Computed values

With WC, we obtain for As1 In4 N1 P2 in P-4m2 (remark: doubtful: it includes the strain energy of another functional's geometry) an energy of formation of -0.05 eV/atom. With rVV10, we obtain for Ag2 Bi1 Br1 Cl5 Na1 in P1 (remark: doubtful: it includes the strain energy of another functional's geometry) an energy of formation of -1.08 eV/atom. Calculations on Br2 Li1 Rb1 in Immm with PBEsol yield an energy of formation of -1.76 eV/atom. Calculations on Hf3ZnAl3Si2 in P-62m with TPSS (remark: doubtful: it includes the strain energy of another functional's geometry) yield an energy of formation of -0.48 eV/atom. With r2SCAN, we obtain for Pt2 S2 Se3 Te3 Zr2 in Cm (remark: doubtful: it includes the strain energy of another functional's geometry) an energy of formation of -0.83 eV/atom. With PBEsol, we obtain for Ga4 In1 Sb5 in R3m an energy of formation of -0.09 eV/atom. Calculations on BaRh2P2 in I4/mmm with SevenNet-l3i5 (machine-learned potential) yield an energy of formation of -0.99 eV/atom. With r2SCAN, we obtain for SnSi7 in Cmm2 an energy of formation of 0.17 eV/atom. With LDA, we obtain for Cd1 F6 Tl1 in P-1 an energy of formation of -1.78 eV/atom. With PBEsol, we obtain for C2 Nb2 Ta1 in P4/mbm an energy of formation of -0.26 eV/atom. With LDA, we obtain for Si2 Ta2 Ti1 Zr1 in Cm (remark: doubtful: it includes the strain energy of another functional's geometry) an energy of formation of -0.65 eV/atom. Calculations on F6 Hg1 Rb2 in Fm-3m with HSE06 yield an energy of formation of -1.67 eV/atom. With r2SCAN, we obtain for Ti2Ag3 in C2/m an energy of formation of 0.08 eV/atom. With AM05, we obtain for Cd1 Hg1 S5 Zn3 in Imm2 (remark: doubtful: it includes the strain energy of another functional's geometry) an energy of formation of -0.58 eV/atom. Calculations on NaZrO3 in C2/m with LDA yield an energy of formation of -2.88 eV/atom. Calculations on Ba1 Mn2 Sb2 Sn2 Sr1 in Amm2 with LDA (remark: doubtful: it includes the strain energy of another functional's geometry) yield an energy of formation of -0.17 eV/atom. With optB88-vdW, we obtain for Ag1 Br4 Cu2 K1 in I222 an energy of formation of -0.87 eV/atom. Calculations on La2Cu2GeSn in P-6m2 with LDA yield an energy of formation of -0.62 eV/atom. Calculations on Ag2 Al2 S1 Se3 in C2 with HSE06 yield an energy of formation of -0.80 eV/atom. With HSE06, we obtain for In2Ga2TiN5 in R3m (remark: doubtful: it includes the strain energy of another functional's geometry) an energy of formation of -0.36 eV/atom. Calculations on NiAs-type PtSn in P63/mmc with rVV10 yield an energy of formation of -0.55 eV/atom. When PtSn (P63/mmc) is measured, the formation enthalpy is -117 kJ/mol (give or take 0.022, at 298 K, by direct calorimetry). Calculations on CaLa2Mg in P4/mmm with r2SCAN yield an energy of formation of -0.02 eV/atom. Calculations on Al3 In1 N3 P1 in Pm with PBEsol yield an energy of formation of -0.78 eV/atom. Calculations on Bi1 Ga4 P2 Sb1 in P-4m2 with PBEsol yield an energy of formation of -0.13 eV/atom.